First-principles data

We ran HSE06 on In5NP4 (R3m, No. 160) (-3% uniaxial strain along [0001]) and found that its calculated energy band gap is 0.21 eV.
When BaPdInGa (R3m) is calculated with PET-MAD-S 1.6 (machine-learned potential) (remark: without LO-TO splitting), the maximum zone-center phonon frequency (no LO-TO splitting) is 177 cm-1.
We ran r2SCAN on LaAuZn2Si (Imm2, No. 44) (on the lattice of LaAuZn2Ge) and found that its DOS within ~0.2 eV of E_F is 0.341 states/eV per atom, its Drude plasma energy ħω_p averaged over directions is 4.818 eV and its orientation-averaged ρλ product is 15.98 10⁻¹⁶ Ω m².
We ran MACE-MPA-0 (machine-learned potential) on Sr3BeN2O (P4/mmm) and found that its ΔE_f is -1.43 eV/atom.
We ran LAK on fergusonite lutetium niobate (C2/c, No. 15) (+1% biaxial strain in the (001) plane) and found that its calculated energy band gap is 4.34 eV.
We ran LDA on AlBNP (Pmm2, No. 25) (+2.4% uniaxial strain along [001]) and found that its average volume per atom is 10.9 Å3/atom.
When BaSrCuZn (R3m, No. 160) is calculated with r2SCAN, the basal-plane ρ_e-ph at room temperature is 35.35 μΩ-cm, the ρ_ph(300 K) along c is 42.28 μΩ-cm, the electron-phonon coupling constant λ is 0.399 and the average distance an electron travels between collisions at room temperature is 5.667 nm.
When Hf2Ti2GeSi (P4mm) is calculated with HSE06, the DOS within ~0.2 eV of E_F is 0.638 states/eV per atom, the shear modulus (VRH average) is 79.64 GPa, the E_Hill is 202.0 GPa, the c11 is 205.9 GPa, the c12 is 116.9 GPa and the c13 is 90.56 GPa.
When Mo3Cu (P2/m, No. 10) (on the lattice of Mo3Ag) is calculated with r2SCAN, the lowest optical phonon frequency at Γ (imaginary shown as negative) is 69.35 cm-1.
When barium orthogermanate (I4/mmm, No. 139) (+2% uniaxial strain along [001], other dimensions held) is calculated with HISS, the calculated energy band gap is 5.16 eV.
When LaCeTiAlO6 (R3, No. 146) is calculated with HSE06, the largest on-site spin moment is 0.991 Bohr magnetons.
When LuMoO4Cl (P-1, No. 2) (-1% biaxial strain in the (001) plane) is calculated with r2SCAN, the distance from chlorine to the furthest atom in its first coordination sphere is 2.690 Å and the strain along the (001) plane normal is 0.783 %.
When HfIrCuIn (F-43m, No. 216) is calculated with HSE06, the incompressibility is 170 GPa.
When Pb3SnSeTe3 (P4/mmm, No. 123) is calculated with HSE06 (remark: without LO-TO splitting), the maximum zone-center phonon frequency (no LO-TO splitting) is 121 cm-1.
When Fr2ZnH4 (I4/mmm, No. 139) is calculated with r2SCAN, the calculated smallest direct gap is 1.928 eV.
We ran r2SCAN on silver aluminum sulfide (P3m1, No. 156) (-1% biaxial strain in the (10-10) plane) and found that its average volume per atom is 18.1 Å3/atom. As measured, unstrained AgAlS2 (P3m1) has a volume of 18.14 Å³/atom (diffraction).
We ran HSE06 on Rb2NaInI4 (P2/m, No. 10) (+1.5% biaxial strain in the (100) plane, other dimensions held) and found that its calculated energy band gap is 3.52 eV.
When CdHgZn4Se6 (P3m1, No. 156) is calculated with PBEsol, the ΔE_f is -0.55 eV/atom.
When Mo2RuAl (P4mm, No. 99) is calculated with PET-OMAD-S (machine-learned potential), the average volume per atom is 14.5 Å3/atom.
We ran PBEsol on iron disilicide (P4/mmm, No. 123) (+2% uniaxial strain along [001]) and found that its DOS within ~0.2 eV of E_F is 0.405 states/eV per atom, its average electron speed at the Fermi level is 2.584 10⁵ m/s, its energy relative to the unstrained structure is 6.216 meV atom⁻¹ and its uniaxial tensile stress (negative in compression) is 8.137 GPa.
When RhCu2 (P-3m1) is calculated with HSE06, the calculated energy band gap is 0.00 eV.
When PbOsF6 (R-3, No. 148) is calculated with MACE-MPA-0 (machine-learned potential), the lowest optical phonon frequency at Γ (imaginary shown as negative) is 74.17 cm-1.
We ran AM05 on BaCuSb (P-6m2) and found that its ΔE_f is -0.65 eV/atom.
We ran r2SCAN on Sr2Rh (Fm-3m, No. 225) and found that its average electron speed at the Fermi level is 3.345 10⁵ m/s, its Drude plasma energy ħω_p averaged over directions is 3.276 eV and its orientation-averaged ρλ product is 16.69 10⁻¹⁶ Ω m².
We ran PBEsol on bismuth monotelluride (Fm-3m, No. 225) and found that its DOS within ~0.2 eV of E_F is 0.766 states/eV per atom, its average electron speed at the Fermi level is 12.16 10⁵ m/s, its c11 is 120.9 GPa, its c12 is 21.73 GPa and its c44 is -1.10 GPa.
When CsK2Rb2F5 (C2/m, No. 12) (-2% uniaxial strain along [001]) is calculated with HSE06+BSE, the E_B of the lowest-lying direct exciton is 1.292 eV, the excitation energy of the lowest-lying bright excitonic state is 6.494 eV and the refractive index at 589 nm including excitonic effects is 1.499.
We ran PBEsol on Mg2HgZnSe4 (Pmm2) (remark: doubtful) and found that its average ε_∞ is 7.051 and its directionally averaged long-wavelength refractive index is 2.655.
When BaAsF (Cmcm) is calculated with PET-MAD-S 1.6 (machine-learned potential), the shear modulus (VRH average) is 22.48 GPa, the E_Hill is 57.90 GPa, the VRH Poisson's ratio is 0.288, the v_L (polycrystal) is 3.753 km s⁻¹, the isotropic aggregate V_S is 2.049 km s⁻¹ and the Debye characteristic temperature from elastic data is 236.2 K.
We ran PET-OMat-S (machine-learned potential) on Zn2CdC3N6 (C2/m, No. 12) and found that its average volume per atom is 11.9 Å3/atom.
When BaSnS3 (C2/m, No. 12) is calculated with r²SCAN+SOC, the ΔE_f is -1.30 eV/atom.
We ran vdW-DF2 on RuTiAl (I4mm) (+2.25% shear strain between [110] and [001]) and found that its magnetic moment per atom is 0.13 Bohr magnetons per atom.
We ran r²SCAN+rVV10 on SnReS4 (R3m, No. 160) and found that its ΔE_f is -0.30 eV/atom.